First-principles data

Formula; Symmetry; System; Theory; Remark; Result; experiment
Al3GaO6; R3; -; HSE06; -; "theoretical maximum gap around the Fermi energy 6.728 eV; theoretical HOMO-LUMO gap 6.728 eV"; Al3GaO6 (alloy, R-3c): band gap = 7.88 eV (film, XPS energy-loss onset)
InScAlN3; P3m1, #156; neutral N vacancy defect (Vac_N) (next to 3 In and 3 Sc), 24-atom supercell; r²SCAN; -; "theoretical maximum gap around the Fermi energy 1.609 eV; theoretical HOMO-LUMO gap 0.000 eV"; -
K3B2Nb3O12; P31m, #157; Ba at the K position (Ba_K), on 1 of 6 sublattice sites; LDA; -; "theoretical maximum gap around the Fermi energy 2.155 eV; theoretical HOMO-LUMO gap 0.000 eV"; -
Ga2AlAs3; Cm; -; HSE06; -; "theoretical maximum gap around the Fermi energy 1.890 eV; theoretical HOMO-LUMO gap 1.890 eV"; -
indium gallium zinc oxide; R3m, #160; -; GGA-PBEsol; -; "theoretical maximum gap around the Fermi energy 1.001 eV; theoretical HOMO-LUMO gap 1.001 eV"; InGaZnO4 (phase not stated): band gap = 3.4 eV
GeTi3O8; C222, #21; N at the O position (N_O) (site 1 of 3), 12.5% N doping; PBE0; doubtful; "theoretical maximum gap around the Fermi energy 2.385 eV; theoretical HOMO-LUMO gap 2.385 eV"; -
Li2MgMn3O8; R-3m, #166; neutral Mg-on-Mn antisite defect (Mg_Mn), 56-atom supercell; optB88-vdW; -; "theoretical maximum gap around the Fermi energy 0.753 eV; theoretical HOMO-LUMO gap 0.000 eV"; -
W3MoSe8; P-6m2; Cr substituting for W (site 2 of 2), 1 in 9; HSEsol; doubtful; "theoretical maximum gap around the Fermi energy 1.124 eV; theoretical HOMO-LUMO gap 1.124 eV"; -
Mg3S2Se; P3m1; Bi substituting for S (site 2 of 2), 1 in 8; r²SCAN; -; "theoretical maximum gap around the Fermi energy 1.331 eV; theoretical HOMO-LUMO gap 0.000 eV"; -
LiSrSbS3; P21/c, #14; Ni at the Li position (Ni_Li), on 1 of 4 sublattice sites; PBE0; doubtful; theoretical maximum gap around the Fermi energy 2.333 eV; -
LiMnF3; R-3, #148; -; r²SCAN0; -; "theoretical maximum gap around the Fermi energy 6.973 eV; theoretical HOMO-LUMO gap 6.973 eV; highest spin moment of any atom 4.656 μB"; -
NaLiCu2O4; P-1; neutral O vacancy (4-fold site), 24-atom cell; GGA-PBE; doubtful; "theoretical maximum gap around the Fermi energy 0.364 eV; theoretical HOMO-LUMO gap 0.364 eV"; -